Simulation summary

According to PBEsol, GaAl2 (P-3m1) has a volume of 17 Å³ per atom.

At the PET-MAD-S 1.6 (machine-learned potential) level, Hf3Ni2Si3 (Cmcm) shows a volume of 15 Å³ per atom. In experiments on it, the volume is 15.35 Å³/atom (diffraction).

At the PBE level, Hf₂ZrTiSi₄ (hafnium zirconium titanium silicide) (Pm, monoclinic) (+0.8% biaxial strain parallel to (010)) shows a volume of 17 Å³ per atom.

At the PET-OMAD-S (machine-learned potential) level, CdZnSe2 (R3m) shows a volume of 25 Å³ per atom.

At the WC level, SrHfSb₂Te₂ (P4mm, tetragonal) shows a volume of 28 Å³ per atom.

According to PBE+D3(BJ), CoSnH₃ (cobalt tin hydride) (Cmcm, orthorhombic) has a volume of 10 Å³ per atom.

At the SevenNet-l3i5 (machine-learned potential) level, YRu₂P₂ (yttrium ruthenium phosphide) (I4/mmm, tetragonal) shows a volume of 16 Å³ per atom.

According to r2SCAN, PbZr3O4F6 (Fm-3m) has a volume of 12 Å³ per atom.

According to PBEsol, MgZn2Te3 (Cm) (+1% uniaxial strain along [100]) has a volume of 30 Å³ per atom.

At the PBEsol level, Ga₅NSb₄ (I4̄, tetragonal) shows a volume of 24 Å³ per atom.

At the PBE+U level, Li₂MnVF₁₀ (lithium manganese vanadium fluoride) (P1̄, triclinic) shows a volume of 15 Å³ per atom.

At the MACE-MPA-0+D3(BJ) (machine-learned potential) level, Na₄Cl₃Br (I4/mmm, tetragonal) (+0.75% biaxial strain parallel to (100)) shows a volume of 23 Å³ per atom.

According to PET-OMat-S (machine-learned potential), ScPb₃B₃ (scandium lead boride) (R3m, rhombohedral) has a volume of 23 Å³ per atom.

At the r2SCAN level, Pb2Ge5Si5 (P3m1) (-0.8% biaxial strain in the (0001) plane) shows a volume of 24 Å³ per atom.

According to r2SCAN, t-PtBi₂ (-4.5% biaxial strain parallel to (0001)) has a volume of 26 Å³ per atom. When unstrained PtBi2 (Pa-3) is measured, the volume is 25.09 Å³/atom (diffraction).

According to rVV10, VSnAs₂Cl₂ (P2/m, monoclinic) (under an applied pressure of 1.5 GPa) has a volume of 22 Å³ per atom.

According to PBE+U, CaFe₂As₂O₈ (P1, triclinic) has a volume of 15 Å³ per atom.

At the rVV10 level, TaMo₃C₄ (tantalum molybdenum carbide) (Pm3̄m, cubic) shows a volume of 11 Å³ per atom.

According to PET-MAD-S 1.6 (machine-learned potential), Cd2SSe (P63mc) has a volume of 27 Å³ per atom.

At the PBE level, Cs2SiF6 (Fm-3m) shows a volume of 21 Å³ per atom. In the lab, Cs2SiF6 (Fm-3m) shows a volume of 19.52 Å³/atom (diffraction).

According to PBEsol, SiGe₅ (I4̄m2, tetragonal) has a volume of 22 Å³ per atom.

At the SevenNet-0 (machine-learned potential) level, CaAl₂Si₂ (calcium aluminum silicide) (P3̄m1, trigonal) shows a volume of 21 Å³ per atom. Measurements on it find a volume of 21.11 Å³/atom (diffraction).

According to PBEsol, the Au-Cu-Sn compound Au₃CuSn₄ (C2/m, monoclinic) (+2% biaxial strain parallel to (001)) has a volume of 22 Å³ per atom.

At the PBEsol level, SnO₂ (tin oxide) (Fd3̄m, cubic) shows a volume of 29 Å³ per atom. In the lab, SnO2 (P42/mnm) shows a volume of 11.91 Å³/atom (diffraction).

At the PBEsol level, ZrNbTa2Si4 (Pmmm) shows a volume of 16 Å³ per atom.

According to PBEsol, YAgSTe (Pmm2, orthorhombic) (+1% biaxial strain parallel to (001)) has a volume of 25 Å³ per atom.

According to MACE-MPA-0 (machine-learned potential), Mg3Cd4O7 (R3m) has a volume of 15 Å³ per atom.

According to PBEsol, GaInN₂ (gallium indium nitride) (P3m1, trigonal) has a volume of 13 Å³ per atom.

At the PBEsol level, La₂ScAlO₆ (lanthanum scandium aluminum oxide) (I4/m, tetragonal) shows a volume of 12 Å³ per atom.

According to PBE, NbW2O8 (Cmmm) has a volume of 12 Å³ per atom.

At the SevenNet-0 (machine-learned potential) level, Cd₃Mg₃S₅Se (Pmm2, orthorhombic) shows a volume of 20 Å³ per atom.

According to MACE-MPA-0 (machine-learned potential), the Lu-Y-Au compound LuYAu₆ (R3̄m, rhombohedral) has a volume of 20 Å³ per atom.